revPBE gives Al3As2P [Cmc21, #36] an average volume per atom of 23 Å^3/atom.
optB88-vdW gives a neutral selenium-site vacancy (next to 3 Mo) in NbMoS2Se2 [P3m1, #156] (24-atom supercell, elemental reference states) (remark: doubtful: it includes the strain energy of another functional's geometry) a defect formation energy of 3.0 eV.
PBE+D3(BJ) gives ordered In0.75Ga0.25Se [P21/m, #11] a formation energy of -0.5 eV atom⁻¹.
TPSS gives a (1 1 0) slab of In3PAs2 [C2221, #20] (11.4 Å thin film) a VBM depth below vacuum of 4.9 eV.
DFT-PBEsol gives neutral phosphorus on the aluminum site in wurtzite aluminum phosphide [P63mc, #186] (48-site supercell) a mean radial shift ⟨Δr⟩ of the defect's first neighbours (negative if inward) of 0.021 Å and a maximum change in position of a host atom of 0.036 Å.
SevenNet-l3i5 (machine-learned potential) predicts that TlBiSeTe [R3m] has a Hill shear modulus of 12.89 GPa, a Young's modulus E in the Hill approximation of 33.67 GPa, an elastic constant C11 of 50.99 GPa, an elastic constant C12 of 19.39 GPa, an elastic constant C13 of 21.66 GPa and an elastic constant C33 of 35.69 GPa.
PET-OMat-S+D3(BJ) (machine-learned potential) predicts that SiP2 [Pbam] has an average volume per atom of 19 Å^3/atom. Measurements on SiP2 (Pa-3) find a volume of 15.28 Å³/atom (diffraction).
PET-OMAD-S (machine-learned potential) predicts that Ga2AlPAs2 [Imm2, #44] has a Hill shear modulus of 38.38 GPa and a Young's modulus E in the Hill approximation of 97.32 GPa.